compound	symmetry	system	measured	functional	remark	result
Zr2PdZn	Fm-3m	-	-	PBE	-	magnetization M 0.00 μ_B/atom
sinoite (Si2ON2)	-	-	-	HSE06	-	calculated energy band gap 6.61 eV
RhSeI	P3m1	-	-	r2SCAN+D4	-	V/N 24.7 A^3/atom
RuSbAs	Pmn2_1	-	-	r²SCAN	-	formation energy from the elements -0.35 eV/atom
NaRuF4	Fdd2	-	-	r²SCAN	-	current spin polarization along the optimal direction 0.0 %; largest altermagnetic band splitting 0.00 eV; mean altermagnetic band splitting 0.000 eV; E(lowest non-altermagnetic order) − E(lowest altermagnetic order) -80.8 meV per magnetic atom
3R-ZrCl2	-	start: r²SCAN	-	GW (G₀W₀@r2SCAN)	-	calculated energy band gap 1.45 eV
NaWF6	C2/m	-	-	r2SCAN+U	the magnetic order is undecided	largest atom-resolved magnetic moment 0.45 μ_B; saturation magnetic polarisation J_s 0.09 T; E(lowest non-FM order) − E(FM) 0.0 meV per magnetic atom
ThOF2	P6_3/m	-	ThOF2 (phase not stated): density 9.1 g/cm³	r²SCAN	-	volumetric mass density 7.67 g/cc; cohesive energy (E_coh) 6.89 eV/atom
eta-UO3	-	-	UO3 (P21): band gap 2.17 eV (experimental value quoted from Idriss)	r2SCAN+rVV10	-	calculated E_g (direct) 2.28 eV
CuCl	P-43m	-	-	r2SCAN+rVV10	-	magnetization M 0.00 μ_B/atom
LaCu4Cl12	Im-3	-	-	r²SCAN	-	largest atom-resolved magnetic moment 0.46 μ_B; saturation magnetic polarisation J_s 0.00 T; absolute value of the spin polarization at E_F 0.0 %; E(lowest non-FM order) − E(FM) -9 meV per magnetic atom
Ni5F12	Cmmm	element: Ni	-	PBEsol+U+V (U and V by linear response)	-	highest PBEsol+U+V on-site magnetic moment 1.73 μ_B